Relaxed structures from a DFT study of Sn on Zn's site in ZnS (F-43m)

They can include metastable forms and reference structures, such as a clean host or a free molecule. Learned potentials proposed many of the starting structures, and made any amorphous part.

A periodic cell (S64SnZn63), relaxed in r2SCAN:
128
Lattice="-10.7802 0 10.7802 0 10.7802 10.7802 -10.7802 10.7802 0" pbc="T T T"
Zn -2.652 2.646 0.037
Zn -5.342 5.342 0.008
Sn -10.508 10.455 0.275
Zn -5.407 2.711 2.697
Zn -2.704 5.401 2.697
Zn -2.805 0.026 2.79
Zn -0.023 2.786 2.776
S -4.048 4.048 4.043
S -6.749 6.748 4.031
S -9.452 9.443 4.018
S -12.138 12.132 4.049
Zn -5.386 0.011 5.395
Zn -8.084 2.712 5.373
Zn -2.701 2.705 5.396
Zn -10.773 5.342 5.438
Zn -5.401 5.402 5.379
Zn -8.102 8.1 5.373
Zn -2.7 8.08 5.38
Zn -10.786 10.781 5.393
Zn -5.345 10.765 5.435
Zn -8.069 13.47 5.409
Zn -10.791 16.16 5.394
S -6.738 4.048 6.733
S -9.432 6.742 6.735
S -4.048 6.736 6.733
S -12.129 9.426 6.74
S -6.745 9.425 6.737
S -14.818 12.131 6.743
S -9.433 12.12 6.742
S -12.132 14.817 6.747
Zn -7.99 0.027 7.976
Zn -0.007 7.994 7.986
Zn -10.745 2.646 8.128
Zn -5.383 2.706 8.079
Zn -13.456 5.353 8.106
Zn -8.084 5.402 8.076
Zn -2.698 5.392 8.082
Zn -10.781 8.085 8.089
Zn -5.401 8.08 8.08
Zn -2.649 10.738 8.132
Zn -13.474 10.778 8.087
Zn -8.086 10.776 8.089
Zn -5.359 13.446 8.107
Zn -10.778 13.473 8.089
Zn -8.061 16.141 8.082
S -9.422 4.055 9.432
S -12.123 6.731 9.438
S -6.739 6.733 9.436
S -14.82 9.426 9.432
S -9.432 9.426 9.438
S -4.058 9.413 9.44
S -17.511 12.133 9.423
S -12.126 12.123 9.435
S -6.739 12.115 9.442
S -14.814 14.817 9.429
S -9.432 14.819 9.436
S -12.131 17.519 9.43
Zn -8.004 2.788 10.757
Zn -10.774 5.394 10.787
Zn -2.795 7.994 10.773
Zn -13.472 8.085 10.781
Zn -8.085 8.082 10.785
Zn -16.167 10.781 10.775
Zn -10.779 10.779 10.782
Zn -5.398 10.769 10.792
Zn -13.472 13.473 10.783
Zn -8.086 13.472 10.782
Zn -16.167 16.161 10.771
Zn -10.782 16.171 10.779
S -12.128 4.054 12.14
S -14.825 6.741 12.129
S -9.425 6.729 12.136
S -17.543 9.443 12.11
S -12.123 9.426 12.13
S -6.736 9.419 12.139
S -14.819 12.121 12.128
S -9.43 12.121 12.131
S -4.065 12.128 12.144
S -12.125 14.819 12.13
S -6.749 14.829 12.128
S -9.451 17.551 12.11
S -17.468 14.847 12.154
S -14.863 17.451 12.162
S -20.008 12.425 12.332
S -12.474 19.981 12.38
Zn -16.186 8.1 13.46
Zn -10.776 8.082 13.476
Zn -18.814 10.821 13.527
Zn -13.472 10.777 13.475
Zn -8.083 10.777 13.479
Zn -16.153 13.47 13.493
Zn -10.779 13.472 13.474
Zn -13.479 16.142 13.5
Zn -18.858 16.167 13.484
Zn -8.105 16.195 13.456
Zn -16.176 18.849 13.49
Zn -10.836 18.809 13.537
S -12.125 6.733 14.822
S -14.823 9.425 14.817
S -9.422 9.419 14.826
S -12.12 12.116 14.823
S -6.737 12.128 14.824
S -9.433 14.829 14.811
S -17.504 17.49 14.839
S -17.459 12.123 14.884
S -20.188 14.847 14.874
S -14.802 14.787 14.858
S -12.137 17.445 14.892
S -14.863 20.179 14.88
Zn -10.77 10.77 16.163
Zn -13.456 13.446 16.202
Zn -16.16 16.147 16.182
Zn -18.853 18.85 16.166
Zn -13.482 18.841 16.194
S -12.12 9.413 17.503
S -9.417 12.128 17.496
S -17.484 14.786 17.541
S -20.18 17.45 17.479
S -14.802 17.471 17.54
S -17.461 20.179 17.479
S -14.774 12.091 17.568
S -12.103 14.766 17.567
Zn -16.147 18.842 18.86
S -19.961 19.983 19.869
S -14.774 14.765 20.24
S -17.449 17.445 20.205
S -12.055 12.051 20.286
Zn -18.803 18.808 21.506

A periodic cell (S64SnZn63, charge +1, atomic moments summing to 0.7 μB), relaxed in r2SCAN:
128
Lattice="-10.7802 0 10.7802 0 10.7802 10.7802 -10.7802 10.7802 0" pbc="T T T"
Zn -2.758 2.761 0.036
Zn -5.389 5.389 0.011
Zn -8.018 8.022 0.028
Sn -10.771 10.761 0.01
Zn -5.4 2.704 2.7
Zn -8.081 5.387 2.7
Zn -2.702 5.402 2.702
Zn -5.383 8.082 2.701
Zn -2.767 0.036 2.766
Zn -0.035 2.766 2.763
Zn -10.752 8.021 2.764
Zn -8.021 10.753 2.759
S -4.042 4.042 4.043
S -6.738 6.738 4.042
S -9.434 9.435 4.047
S -12.126 12.127 4.048
Zn -5.39 0.014 5.39
Zn -8.08 2.704 5.38
Zn -2.701 2.704 5.399
Zn -10.769 5.389 5.392
Zn -5.39 5.393 5.39
Zn -0.011 5.39 5.39
Zn -13.475 8.086 5.401
Zn -8.079 8.082 5.397
Zn -2.702 8.081 5.382
Zn -10.78 10.782 5.409
Zn -5.389 10.77 5.391
Zn -8.084 13.476 5.402
S -6.738 4.042 6.738
S -9.431 6.738 6.737
S -4.042 6.738 6.739
S -12.127 9.432 6.74
S -6.738 9.43 6.738
S -14.822 12.131 6.739
S -9.432 12.127 6.741
S -12.13 14.822 6.74
Zn -8.014 0.037 8.014
Zn -10.744 2.761 8.023
Zn -0.031 8.021 8.016
Zn -2.755 10.748 8.025
Zn -5.381 2.704 8.08
Zn -13.475 5.402 8.085
Zn -8.079 5.402 8.078
Zn -2.7 5.385 8.08
Zn -16.16 8.086 8.086
Zn -10.777 8.088 8.087
Zn -5.398 8.081 8.079
Zn -13.474 10.784 8.087
Zn -8.086 10.779 8.087
Zn -10.783 13.475 8.087
Zn -5.4 13.475 8.085
Zn -8.086 16.161 8.086
S -9.433 4.05 9.435
S -12.128 6.739 9.432
S -6.737 6.738 9.431
S -14.82 9.432 9.434
S -9.432 9.432 9.433
S -4.048 9.433 9.435
S -17.513 12.127 9.435
S -12.128 12.127 9.433
S -6.739 12.127 9.433
S -14.821 14.822 9.431
S -9.433 14.82 9.434
S -12.126 17.516 9.435
Zn -8.018 2.766 10.746
Zn -10.779 5.413 10.781
Zn -5.39 5.39 10.769
Zn -2.764 8.021 10.75
Zn -13.474 8.088 10.783
Zn -8.086 8.088 10.778
Zn -16.152 10.782 10.78
Zn -10.78 10.782 10.78
Zn -5.409 10.781 10.781
Zn -13.473 13.475 10.778
Zn -8.087 13.475 10.783
Zn -10.781 16.156 10.78
S -12.126 4.05 12.128
S -14.823 6.738 12.13
S -9.431 6.74 12.13
S -17.514 9.435 12.126
S -12.127 9.432 12.129
S -6.739 9.431 12.129
S -14.819 12.127 12.129
S -9.432 12.127 12.128
S -4.048 12.126 12.127
S -17.497 14.841 12.14
S -12.127 14.82 12.128
S -6.74 14.823 12.13
S -14.842 17.495 12.138
S -9.435 17.517 12.126
S -20.088 12.261 12.254
S -12.267 20.082 12.265
Zn -8.084 5.402 13.477
Zn -10.783 8.088 13.475
Zn -5.399 8.086 13.475
Zn -13.473 10.779 13.474
Zn -8.086 10.785 13.475
Zn -16.159 13.476 13.476
Zn -10.777 13.475 13.474
Zn -13.474 16.161 13.475
S -12.129 6.738 14.824
S -14.822 9.43 14.823
S -9.431 9.431 14.821
S -17.498 12.135 14.843
S -12.128 12.127 14.821
S -6.738 12.131 14.823
S -20.201 14.841 14.844
S -14.822 14.822 14.824
S -9.431 14.823 14.821
S -17.515 17.517 14.825
S -12.136 17.495 14.844
S -14.844 20.201 14.846
Zn -8.085 8.086 16.161
Zn -10.78 10.781 16.152
Zn -13.475 13.476 16.161
Zn -16.17 16.171 16.171
S -12.126 9.433 17.513
S -14.838 12.133 17.503
S -9.434 12.126 17.513
S -17.517 14.822 17.519
S -12.136 14.837 17.502
S -20.203 17.495 17.499
S -14.823 17.516 17.518
S -17.495 20.201 17.497
S -12.242 12.246 20.099
S -20.077 20.083 20.074
S -14.839 14.838 20.204
S -17.497 17.495 20.205

A periodic cell (S27SnZn26), relaxed in r2SCAN with forces of up to 0.11 eV/Å left:
54
Lattice="-8.0852 0 8.0852 0 8.0852 8.0852 -8.0852 8.0852 0" pbc="T T T"
Zn -5.443 5.442 0.028
Sn -0.329 0.302 0.384
Zn -5.297 8.038 2.745
S -3.985 3.978 4.025
S -6.7 6.685 4.03
S -9.378 9.363 4.005
Zn -8.003 2.733 5.322
Zn -2.708 8.026 5.337
Zn -10.786 5.379 5.421
Zn -5.336 5.353 5.359
Zn -8.045 8.041 5.389
Zn -10.712 10.719 5.361
Zn -5.391 10.779 5.428
Zn -13.518 8.074 5.474
Zn -8.073 13.522 5.482
S -6.679 4.021 6.724
S -9.398 6.701 6.75
S -4.005 6.679 6.733
S -12.075 9.391 6.724
S -9.399 12.068 6.736
S -6.715 9.382 6.754
Zn -13.351 10.817 8.032
Zn -8.042 5.357 8.082
Zn -5.352 8.04 8.085
Zn -10.744 8.058 8.096
Zn -8.064 10.735 8.104
Zn -10.82 13.342 8.057
S -9.385 3.987 9.427
S -12.091 6.699 9.442
S -6.712 6.705 9.44
S -3.975 9.367 9.423
S -6.703 12.076 9.441
S -9.423 9.406 9.461
S -12.131 12.103 9.482
S -14.485 9.642 9.625
S -9.658 14.444 9.664
Zn -10.733 5.348 10.77
Zn -8.061 8.064 10.781
Zn -5.331 10.725 10.757
Zn -16.087 10.814 10.839
Zn -10.781 10.767 10.819
Zn -8.041 13.36 10.84
Zn -13.475 13.462 10.821
Zn -10.817 16.07 10.85
S -9.398 6.695 12.13
S -6.692 9.395 12.124
S -12.131 9.42 12.179
S -9.44 12.106 12.174
S -14.825 12.167 12.221
S -12.183 14.803 12.219
S -9.587 9.619 14.546
S -12.181 12.167 14.863
S -14.929 14.927 14.969
Zn -10.809 10.817 16.133

A periodic cell (S27SnZn26, charge +2), relaxed in HSE06:
54
Lattice="-8.0852 0 8.0852 0 8.0852 8.0852 -8.0852 8.0852 0" pbc="T T T"
Zn -2.765 2.767 0.065
Zn -5.333 5.335 0.067
Zn -5.385 2.698 2.7
Zn -2.7 5.383 2.7
Zn -2.755 0.07 2.757
Zn -0.066 2.765 2.764
Zn -8.015 5.334 2.754
Zn -5.325 8.02 2.76
S -4.04 4.034 4.044
S -6.737 6.736 4.058
S -9.424 9.425 4.056
Zn -5.328 0.07 5.328
Zn -8.02 2.767 5.32
Zn -0.068 5.335 5.333
Zn -2.762 8.02 5.323
Zn -2.699 2.698 5.387
Zn -10.767 5.414 5.403
Zn -5.383 5.383 5.386
Zn -8.084 8.087 5.413
Zn -5.409 10.772 5.407
S -6.742 4.048 6.743
S -9.429 6.736 6.741
S -4.053 6.737 6.74
S -12.116 9.424 6.746
S -6.738 9.428 6.741
S -9.428 12.111 6.742
Zn -5.321 2.766 8.02
Zn -2.751 5.335 8.019
Sn -8.088 0.019 8.084
Zn -8.085 5.415 8.085
Zn -10.758 8.087 8.087
Zn -5.412 8.087 8.084
Zn -8.085 10.761 8.085
S -9.428 4.048 9.429
S -12.115 6.737 9.433
S -6.739 6.737 9.431
S -9.43 9.428 9.432
S -4.052 9.425 9.427
S -6.738 12.11 9.431
S -14.772 9.47 9.484
S -12.123 12.132 9.45
S -9.461 14.78 9.468
Zn -5.404 5.413 10.767
Zn -8.086 8.087 10.757
Zn -10.763 10.772 10.762
S -9.431 6.737 12.116
S -6.744 9.424 12.118
S -12.128 9.453 12.128
S -14.806 12.131 12.132
S -9.45 12.132 12.124
S -12.126 14.809 12.128
S -9.484 9.475 14.77
S -12.132 12.132 14.806
S -14.789 14.781 14.792

A periodic cell (S27SnZn26, charge +1, net moment 1 μB), relaxed in HSE06:
54
Lattice="-8.0852 0 8.0852 0 8.0852 8.0852 -8.0852 8.0852 0" pbc="T T T"
Zn -5.332 5.352 0.033
Sn -8.063 8.058 0.022
Zn -2.734 2.755 0.051
Zn -5.385 2.717 2.699
Zn -5.338 8.065 2.747
Zn -2.752 0.051 2.764
Zn -0.035 2.762 2.756
Zn -8.051 5.353 2.752
S -4.036 4.05 4.049
S -6.734 6.747 4.052
S -9.426 9.439 4.058
Zn -5.321 0.051 5.333
Zn -0.024 5.352 5.344
Zn -2.69 2.715 5.396
Zn -8.033 2.755 5.351
Zn -10.763 5.407 5.407
Zn -5.38 5.405 5.39
Zn -8.081 8.098 5.408
Zn -2.726 8.059 5.359
Zn -5.39 10.78 5.407
S -6.728 4.06 6.746
S -9.424 6.745 6.747
S -4.04 6.745 6.748
S -12.113 9.44 6.744
S -6.733 9.436 6.748
S -9.423 12.135 6.747
Zn -5.328 2.763 8.051
Zn -8.078 5.417 8.093
Zn -2.742 5.351 8.061
Zn -10.763 8.098 8.09
Zn -5.395 8.098 8.093
Zn -8.08 10.783 8.09
S -9.425 4.06 9.442
S -12.119 6.747 9.436
S -6.73 6.744 9.44
S -9.423 9.436 9.438
S -4.044 9.439 9.441
S -6.735 12.136 9.434
S -14.709 9.564 9.547
S -12.119 12.129 9.459
S -9.567 14.713 9.576
Zn -10.78 5.405 10.79
Zn -5.392 5.408 10.779
Zn -8.077 8.098 10.775
Zn -10.763 10.78 10.78
S -9.422 6.745 12.13
S -12.115 9.446 12.14
S -6.728 9.439 12.126
S -14.798 12.128 12.136
S -9.437 12.125 12.141
S -12.119 14.804 12.137
S -9.512 9.54 14.743
S -14.68 14.713 14.689
S -12.114 12.125 14.817

A periodic cell (S27SnZn26), relaxed in HSE06 with forces of up to 0.21 eV/Å left:
54
Lattice="-8.0852 0 8.0852 0 8.0852 8.0852 -8.0852 8.0852 0" pbc="T T T"
Sn -7.767 7.71 0.316
Zn -5.427 2.78 2.659
Zn -2.809 0.088 2.767
S -4.062 4.093 4.023
S -6.771 6.782 4.006
S -9.455 9.474 4.045
Zn -5.318 0.09 5.279
Zn -2.705 2.765 5.379
Zn -10.773 5.383 5.397
Zn -5.421 5.447 5.358
Zn -8.104 8.123 5.386
Zn -8.072 2.636 5.465
Zn -2.621 8.086 5.463
S -6.744 4.079 6.721
S -9.439 6.757 6.732
S -4.064 6.754 6.732
S -12.122 9.475 6.715
S -6.751 9.452 6.741
S -9.439 12.182 6.732
Zn -5.353 2.784 8.037
Zn -10.704 2.636 8.098
Zn -8.087 5.423 8.083
Zn -2.782 5.367 8.072
Zn -10.784 8.123 8.067
Zn -5.405 8.107 8.088
Zn -8.098 10.819 8.074
S -9.447 4.078 9.427
S -6.73 6.741 9.441
S -12.162 6.78 9.4
S -9.43 9.452 9.421
S -4.079 9.477 9.429
S -6.771 12.209 9.399
S -12.124 12.104 9.459
S -14.669 9.693 9.583
S -9.769 14.663 9.676
Zn -8.13 2.782 10.816
Zn -10.81 5.446 10.75
Zn -8.082 8.106 10.766
Zn -13.434 8.154 10.821
Zn -10.768 10.78 10.805
Zn -13.471 13.474 10.787
Zn -8.155 13.454 10.839
S -9.436 6.753 12.108
S -6.74 9.477 12.092
S -14.798 12.103 12.135
S -12.121 14.799 12.136
S -12.056 9.413 12.2
S -9.413 12.056 12.207
Zn -8.097 5.369 13.393
Zn -13.451 10.779 13.487
S -14.576 14.664 14.49
S -12.047 12.055 14.841
S -9.287 9.294 14.967
Zn -13.413 13.452 16.101

A periodic cell (S27SnZn26, charge -1, net moment 1 μB), relaxed in HSE06 with forces of up to 0.13 eV/Å left:
54
Lattice="-8.0852 0 8.0852 0 8.0852 8.0852 -8.0852 8.0852 0" pbc="T T T"
Zn -5.408 2.773 2.664
Zn -8.111 5.392 2.748
Zn -2.781 0.152 2.781
S -4.04 4.085 4.037
S -6.746 6.764 4.034
S -9.417 9.503 4.053
Zn -5.272 0.153 5.276
Zn -2.67 2.77 5.402
Zn -5.393 5.445 5.388
Zn -8.097 8.112 5.381
Zn -8.103 2.686 5.452
S -6.727 4.072 6.726
S -9.433 6.745 6.726
S -4.035 6.763 6.744
S -6.735 9.44 6.736
S -12.105 9.503 6.741
S -9.409 12.173 6.758
Sn -8.04 15.323 8.033
Zn -10.699 2.682 8.057
Zn -5.452 2.694 8.108
Zn -13.413 5.399 8.063
Zn -8.08 5.411 8.082
Zn -2.751 5.39 8.108
Zn -10.78 8.109 8.064
Zn -5.383 8.11 8.094
Zn -8.085 10.787 8.08
S -9.43 4.067 9.433
S -6.723 6.745 9.438
S -12.12 6.764 9.422
S -14.888 9.409 9.353
S -9.429 9.437 9.428
S -4.055 9.501 9.42
S -12.163 12.073 9.436
S -6.76 12.179 9.402
S -9.828 14.617 9.824
Zn -8.049 2.689 10.706
Zn -13.534 8.135 10.711
Zn -10.769 5.437 10.767
Zn -8.067 8.108 10.779
Zn -10.797 10.771 10.8
Zn -13.463 13.468 10.797
S -9.42 6.762 12.119
S -12.121 9.376 12.128
S -6.736 9.499 12.104
S -14.822 12.067 12.085
S -12.105 14.828 12.108
S -9.429 12.071 12.167
Zn -8.07 5.401 13.422
Zn -10.706 8.13 13.537
Zn -13.448 10.778 13.451
Zn -10.793 13.468 13.463
S -14.327 14.537 14.328
S -12.072 12.061 14.825
S -9.343 9.398 14.898

A periodic cell (S27SnZn26, charge -2), relaxed in HSE06:
54
Lattice="-8.0852 0 8.0852 0 8.0852 8.0852 -8.0852 8.0852 0" pbc="T T T"
Zn -5.705 5.845 0.2
Zn -2.711 0.113 2.711
Zn -5.385 2.721 2.662
S -4.034 4.057 4.03
S -6.738 6.751 4.016
S -9.406 9.467 4.032
Zn -5.278 0.048 5.282
Zn -8.083 2.678 5.44
Zn -2.671 2.716 5.379
Zn -5.372 5.444 5.37
Zn -8.084 8.099 5.38
Zn -0.233 5.857 5.724
S -6.715 4.08 6.719
S -9.436 6.731 6.712
S -4.017 6.749 6.739
S -6.723 9.431 6.723
S -12.114 9.454 6.721
S -9.451 12.105 6.756
Sn -7.944 15.293 7.944
Zn -10.716 2.701 8.017
Zn -5.434 2.685 8.091
Zn -8.083 5.414 8.086
Zn -10.763 8.1 8.061
Zn -5.382 8.098 8.083
Zn -8.072 10.778 8.066
Zn -10.84 13.417 8.101
S -14.879 9.424 9.346
S -9.418 4.048 9.421
S -6.706 6.729 9.441
S -9.419 9.44 9.425
S -4.034 9.467 9.406
S -12.174 12.068 9.448
S -6.759 12.115 9.439
S -12.073 6.798 9.472
S -9.68 14.653 9.68
Zn -10.756 5.388 10.749
Zn -13.513 8.17 10.723
Zn -16.097 10.788 10.721
Zn -8.058 8.096 10.766
Zn -10.797 10.76 10.8
Zn -8.101 13.418 10.841
Zn -13.504 13.422 10.865
S -12.023 14.812 12.031
S -9.477 6.796 12.067
S -6.716 9.454 12.113
S -14.887 12.081 12.104
S -12.141 9.424 12.151
S -9.439 12.063 12.179
Zn -10.717 8.165 13.519
Zn -13.461 10.886 13.46
Zn -10.857 13.422 13.505
S -14.123 14.257 14.107
S -9.335 9.414 14.893
S -12.098 12.079 14.888

A periodic cell (S27SnZn26, charge -4), relaxed in HSE06:
54
Lattice="-8.0852 0 8.0852 0 8.0852 8.0852 -8.0852 8.0852 0" pbc="T T T"
Zn -2.157 0.379 2.059
Zn -5.358 2.697 2.671
S -4.013 4.035 4.046
S -6.718 6.73 4.018
S -9.375 9.442 3.998
Zn -8.075 8.067 5.345
Zn -10.721 10.741 5.349
Zn -5.395 5.426 5.378
Zn -13.422 8.124 5.385
Zn -0.506 6.033 6.232
S -6.706 4.04 6.702
S -9.414 6.704 6.717
S -4.052 6.785 6.666
S -12.058 9.435 6.725
S -6.715 9.387 6.717
S -9.451 11.968 6.78
Zn -10.667 2.664 8.004
Zn -2.394 5.743 7.97
Zn -8.045 5.383 8.08
Zn -10.758 8.062 8.083
Zn -5.365 8.057 8.092
Zn -8.053 10.717 8.091
Zn -13.437 10.759 8.066
Sn -8.446 15.533 8.627
S -9.377 4.023 9.447
S -14.729 9.483 9.399
S -4.054 9.503 9.353
S -12.187 12.074 9.372
S -6.689 12.056 9.398
S -12.078 6.701 9.468
S -6.699 6.703 9.454
S -9.409 9.376 9.472
S -10.5 14.299 10.192
Zn -8.129 13.721 10.454
Zn -13.484 8.124 10.742
Zn -10.794 10.874 10.737
Zn -10.697 5.385 10.82
Zn -8.034 8.049 10.826
Zn -15.985 10.799 10.81
Zn -13.424 13.367 10.87
S -12.133 9.477 12.097
S -6.687 9.451 12.111
S -9.354 12.158 12.052
S -9.409 6.752 12.203
S -14.892 12.203 12.223
S -12.242 14.798 12.233
Zn -13.512 10.849 13.422
Zn -8.087 10.845 13.378
Zn -10.802 13.466 13.368
Zn -10.766 8.222 13.467
S -9.34 9.521 14.695
S -12.069 12.088 14.805
S -14.588 14.905 14.855
Zn -13.435 13.434 16.144

A periodic cell (S27SnZn26, charge -3, net moment 1 μB), relaxed in HSE06:
54
Lattice="-8.0852 0 8.0852 0 8.0852 8.0852 -8.0852 8.0852 0" pbc="T T T"
Zn -2.293 0.227 2.306
S -4.026 4.042 4.024
S -6.723 6.757 3.995
S -9.34 9.464 3.994
Zn -13.4 8.11 5.344
Zn -10.76 10.729 5.327
Zn -8.072 2.688 5.389
Zn -5.41 5.414 5.356
Zn -8.067 8.082 5.368
Zn -0.482 5.972 6.124
S -6.713 4.054 6.708
S -9.415 6.721 6.716
S -4.079 6.769 6.67
S -12.08 9.434 6.716
S -6.7 9.411 6.722
S -9.444 11.944 6.733
Zn -2.383 5.693 7.878
Zn -10.698 2.709 8.029
Zn -13.423 5.383 8.054
Zn -8.046 5.406 8.083
Zn -10.754 8.087 8.074
Zn -5.373 8.066 8.092
Zn -8.065 10.721 8.087
Zn -13.437 10.785 8.065
Sn -8.439 15.536 8.529
S -9.391 4.055 9.446
S -14.76 9.533 9.394
S -4.023 9.474 9.382
S -12.17 12.088 9.369
S -6.721 12.111 9.393
S -12.09 6.735 9.453
S -6.691 6.712 9.459
S -9.412 9.397 9.471
S -10.3 14.167 10.136
Zn -8.096 13.624 10.61
Zn -13.493 8.169 10.714
Zn -5.378 10.794 10.745
Zn -10.804 10.863 10.747
Zn -10.721 5.413 10.806
Zn -8.039 8.059 10.81
Zn -15.977 10.871 10.805
Zn -13.403 13.386 10.86
S -12.146 9.478 12.108
S -6.696 9.45 12.109
S -9.361 12.075 12.14
S -9.432 6.78 12.179
S -14.874 12.249 12.228
S -12.15 14.847 12.159
Zn -13.512 10.868 13.417
Zn -10.789 13.477 13.377
Zn -10.792 8.205 13.479
S -9.375 9.459 14.799
S -12.075 12.113 14.808
S -14.59 14.878 14.797

A periodic cell (S27SnZn26, charge +2), relaxed in DD-RSH-CAM with forces of up to 0.27 eV/Å left:
54
Lattice="-8.0852 0 8.0852 0 8.0852 8.0852 -8.0852 8.0852 0" pbc="T T T"
Zn -2.766 2.767 0.064
Zn -5.336 5.337 0.067
Zn -5.384 2.695 2.694
Zn -8.02 5.341 2.748
Zn -2.699 5.38 2.701
Zn -2.749 0.061 2.752
Zn -0.065 2.765 2.765
Zn -5.328 8.02 2.756
S -4.044 4.032 4.046
S -6.738 6.739 4.058
S -9.423 9.421 4.055
Zn -5.333 0.067 5.333
Zn -8.025 2.76 5.324
Zn -0.068 5.335 5.334
Zn -2.759 8.021 5.324
Zn -2.694 2.699 5.388
Zn -10.767 5.412 5.4
Zn -5.383 5.385 5.39
Zn -8.084 8.084 5.416
Zn -5.407 10.774 5.406
S -6.743 4.046 6.743
S -9.433 6.735 6.741
S -4.05 6.743 6.744
S -12.114 9.425 6.745
S -6.736 9.428 6.738
S -9.426 12.112 6.748
Zn -5.323 2.762 8.023
Zn -2.747 5.339 8.024
Sn -8.088 0.013 8.086
Zn -8.084 5.416 8.084
Zn -10.757 8.087 8.086
Zn -5.415 8.085 8.085
Zn -8.084 10.757 8.086
S -9.424 4.05 9.425
S -12.112 6.737 9.431
S -6.739 6.735 9.434
S -9.433 9.43 9.433
S -4.048 9.419 9.423
S -6.743 12.112 9.43
S -14.783 9.467 9.479
S -12.123 12.13 9.45
S -9.448 14.796 9.451
Zn -5.4 5.411 10.767
Zn -8.086 8.088 10.757
Zn -10.764 10.773 10.764
S -9.429 6.739 12.113
S -6.743 9.426 12.117
S -12.13 9.454 12.127
S -14.803 12.134 12.132
S -9.448 12.132 12.123
S -12.129 14.811 12.13
S -9.479 9.466 14.785
S -12.132 12.136 14.804
S -14.799 14.785 14.8

A periodic cell (S27SnZn26, charge +1, net moment 1 μB), relaxed in DD-RSH-CAM:
54
Lattice="-8.0852 0 8.0852 0 8.0852 8.0852 -8.0852 8.0852 0" pbc="T T T"
Zn -5.33 5.354 0.027
Sn -8.057 8.034 0.029
Zn -2.725 2.746 0.053
Zn -5.388 2.724 2.696
Zn -0.04 2.758 2.749
Zn -5.343 8.069 2.742
Zn -2.755 0.058 2.766
Zn -8.057 5.354 2.754
S -4.037 4.054 4.048
S -6.736 6.751 4.049
S -9.427 9.443 4.06
Zn -5.318 0.058 5.33
Zn -0.022 5.351 5.34
Zn -8.031 2.746 5.361
Zn -2.687 2.721 5.398
Zn -10.764 5.403 5.406
Zn -5.38 5.41 5.388
Zn -8.081 8.098 5.408
Zn -2.72 8.061 5.365
Zn -5.388 10.779 5.406
S -6.727 4.066 6.743
S -9.425 6.744 6.745
S -4.04 6.748 6.749
S -12.11 9.444 6.743
S -6.732 9.439 6.747
S -9.42 12.142 6.75
Zn -5.335 2.758 8.046
Zn -8.078 5.416 8.092
Zn -2.746 5.351 8.064
Zn -10.763 8.098 8.089
Zn -5.395 8.097 8.094
Zn -8.079 10.784 8.091
S -9.427 4.066 9.442
S -6.728 6.743 9.442
S -12.121 6.75 9.434
S -9.424 9.439 9.438
S -4.048 9.444 9.441
S -6.738 12.146 9.431
S -14.727 9.553 9.528
S -12.124 12.123 9.457
S -9.575 14.719 9.578
Zn -10.782 5.409 10.79
Zn -5.39 5.404 10.781
Zn -8.076 8.098 10.774
Zn -10.764 10.779 10.783
S -9.422 6.748 12.13
S -12.114 9.443 12.142
S -6.728 9.444 12.122
S -14.8 12.122 12.131
S -9.434 12.118 12.148
S -12.119 14.806 12.137
S -14.677 14.72 14.681
S -9.485 9.514 14.77
S -12.108 12.118 14.82

A periodic cell (S27SnZn26), relaxed in DD-RSH-CAM with forces of up to 0.10 eV/Å left:
54
Lattice="-8.0852 0 8.0852 0 8.0852 8.0852 -8.0852 8.0852 0" pbc="T T T"
Zn -2.605 2.62 0.016
Sn -7.714 7.641 0.374
Zn -5.435 2.796 2.65
Zn -2.821 0.099 2.771
S -4.062 4.092 4.022
S -6.779 6.79 3.998
S -9.458 9.478 4.047
Zn -5.313 0.101 5.266
Zn -5.427 5.451 5.344
Zn -2.701 2.771 5.382
Zn -10.771 5.384 5.398
Zn -8.106 8.123 5.384
Zn -8.069 2.62 5.479
Zn -2.608 8.078 5.477
S -6.745 4.087 6.715
S -9.438 6.76 6.733
S -4.075 6.756 6.727
S -12.121 9.48 6.712
S -6.754 9.451 6.741
S -9.436 12.19 6.735
Zn -5.349 2.793 8.029
Zn -8.087 5.424 8.083
Zn -2.794 5.366 8.068
Zn -10.786 8.123 8.065
Zn -5.409 8.107 8.09
Zn -8.098 10.819 8.073
S -9.453 4.086 9.425
S -6.73 6.74 9.441
S -12.171 6.788 9.392
S -9.429 9.451 9.418
S -4.089 9.487 9.428
S -6.78 12.221 9.39
S -12.123 12.102 9.466
S -14.68 9.704 9.571
S -9.788 14.674 9.673
Zn -10.823 5.45 10.744
Zn -8.138 2.79 10.819
Zn -8.08 8.107 10.763
Zn -13.434 8.161 10.821
Zn -10.765 10.776 10.807
Zn -13.472 13.473 10.786
Zn -8.167 13.453 10.838
S -9.441 6.755 12.097
S -6.741 9.487 12.082
S -14.791 12.101 12.135
S -12.122 14.793 12.135
S -12.045 9.412 12.21
S -9.414 12.047 12.219
Zn -8.101 5.368 13.381
Zn -13.449 10.775 13.491
S -14.581 14.677 14.473
S -12.035 12.046 14.839
S -9.24 9.245 15.014
Zn -13.414 13.451 16.089
